Computed values

Crystal; Space group; Case; Method; Remark; Result; lab value
Ni2Ga3(0001) slab; P-3m1; 14.8 Å thin film; DFT (PBEsol); doubtful: it includes the strain energy of another functional's geometry; surface formation energy 1.63 J m-2; -
TiWTaC3; P3m1; -; DFT (PBE); -; electronic density of states near the Fermi level (within about 0.2 eV) 0.339 states/eV per atom; -
GaAs(110) slab; -; 22.0 Å thin film; MACE-MPA-0 (machine-learned potential); -; surface formation energy 0.57 J m-2; surface energy 0.86 J/m² (zinc-blende, (110) face)
MnCoGe2; C2/m; -; DFT (PBEsol); -; ΔEf -0.23 eV atom⁻¹; -
ordered Ge0.5Si0.5O2(001) slab; P2/c; 9.3 Å thin film; r2SCAN meta-GGA; -; conduction band minimum below the vacuum level 3.64 eV; -
Ta3CN2; R32; -; LAK; -; cell volume per atom 11.3 Å³/atom; -
BaMgMnO3; C2; Li substitutional on Mg, 1 in every 6 substituted; DFT (PBE); -; "cell length a 5.548 angstrom; b-axis length 10.82 angstrom; cell length c 3.583 angstrom; average distance from the dopant site to its 5 nearest neighbors 2.163 angstrom; change in cell volume per atom -1.127 %"; -
RbBr; Pm-3m; -; DFT-LDA; -; "cell length a 3.972 angstrom; ρ 4.381 g/cm³; avg. NN distance rNN 3.440 angstrom; minimum atomic pair distance r_min 3.440 angstrom"; RbBr (cubic, Fm-3m): density 3.35 g/cm³ (298 K)
MgSnN2; P3m1; -2% biaxial strain in the (0001) plane; PBE0; -; "theoretical largest eigenvalue gap in the neighborhood of the Fermi level 1.454 eV; theoretical energy gap between occupied and unoccupied states 1.454 eV"; unstrained MgSnN2 (alloy, Fm-3m): band gap 2.3 eV
ThBiSe; P4/nmm; Lu substituting for Th, 1 in 8; DFT (PBEsol); doubtful; electronic density of states near the Fermi level (within about 0.4 eV) 0.537 states/eV per atom; -
PdNiGeSi; Pmn21; -; DFT (PBE); without LO-TO splitting; top zone-centre optical mode 328 cm-1; -
ferroelectric LiTaO3(11-20) slab; -; 7.8 Å thin film; HSE06@PBE; -; conduction band minimum below the vacuum level 3.33 eV; -
MnCoS2(11-20) slab; R-3m; 3.4 Å thin film; DFT (PBEsol); doubtful; surface formation energy 0.44 J m-2; -
Ru(0001) slab; -; 12.9 Å thin film; DFT (PBE); -; surface formation energy 2.64 J m-2; -
RuIrO4; Cmmm; N substitutional on O (next to 2 Ir and 1 Ru), biaxial ε∥ = -1.5% on (100) ≡ {110}_tet, doping level 1/16; DFT (PBEsol); -; "cell length a 6.232 angstrom; b-axis length 6.383 angstrom; cell length c 3.087 angstrom; average distance from the dopant site to its 3 nearest neighbors 1.908 angstrom; change in cell volume per atom 0.090 %"; -
ordered Ge1.5Si1.5N4; P-6; neutral Ge vacancy, 42-atom host supercell, chemical potentials taken from the elemental phases; MACE-MPA-0 (machine-learned potential); -; formation energy E_f 8.92 eV; -
Mn3ZnS4; Pm-3m; -; PET-OMat-S (machine-learned potential); -; ΔEf -0.51 eV atom⁻¹; -
W2MoSi6; C222; -; SevenNet-0 (machine-learned potential); -; frequency of the lowest Γ-point optical mode (negative values denote imaginary frequencies) 75.92 cm-1; -
epsilon-Ag3Sn; Pmmn; -; RPBE; -; electronic density of states near the Fermi level (within about 0.4 eV) 0.271 states/eV per atom; -
NaAg4Br5(100) slab; C2/m; 6.0 Å thin film; DFT-LDA; -; theoretical smallest valence-to-conduction band gap at the same k-point 1.213 eV; -
cubic AlP; -; -; DFT (PBE); -; "G_VRH 46.81 GPa; E_VRH 118.2 GPa; C11 125.5 GPa; C12 61.37 GPa; C44 60.34 GPa; highest Gamma-point phonon wavenumber of the calculated cell 427.6 cm-1"; -
KCl; -; Se substitutional on Cl, 1 in every 16 substituted; DFT (PBE); doubtful: it includes the strain energy of another functional's geometry; substitution energy E_sub 3.46 eV; -
B2 CoFe; Pm-3m; (110) surface, 12.1 Å film; r2SCAN meta-GGA; -; magnetic moment per atom 2.38 Bohr magnetons per atom; -
Lu4Al3GaO12; R3; -; PBE+D3(BJ); -; hole effective mass mh* harmonically averaged over directions 1.779 m_e; -
Mg12As6BiP; R-3m; -; PET-OMAD-S (machine-learned potential); -; bulk modulus B 48 GPa; -
ZrPtSi2(010) slab; Pmn21; 11.5 Å thin film; DFT (PBEsol); -; workfunction 3.66 eV; -
Cu2O(111) slab; Pn-3m; 4.9 Å thin film; DFT (PBEsol); -; surface formation energy 0.90 J m-2; -
Hf3InN4; Pm-3m; neutral Hf-on-In antisite, 32-atom cell; r2SCAN meta-GGA; -; electronic density of states near the Fermi level (within about 0.4 eV) 0.275 states/eV per atom; -
BaCaRu2O6; Fm-3m; -; MACE-MPA-0 (machine-learned potential); -; "G_VRH 56.33 GPa; E_VRH 152.0 GPa; highest Gamma-point phonon wavenumber of the calculated cell 644.0 cm-1; ν (Hill average) 0.349; longitudinal sound velocity vl (polycrystalline) 6.287 km s⁻¹; polycrystalline transverse sound velocity 3.025 km s⁻¹"; -
Cs2PdI6(100) slab; I4/mmm; 4.6 Å thin film; DFT (PBE); -; surface formation energy 0.10 J m-2; -
ordered ZnS0.5Se0.5; P3m1; -; DFT-LDA; -; theoretical smallest valence-to-conduction band gap at the same k-point 1.381 eV; -
TiMoN2; P3m1; P substituting for N (site 4 of 4), 25% P; revPBE; -; "electronic density of states near the Fermi level (within about 0.4 eV) 0.553 states/eV per atom; total magnetic moment per cell 0.001 μ_B; maximum site-projected spin moment 0.002 μ_B"; -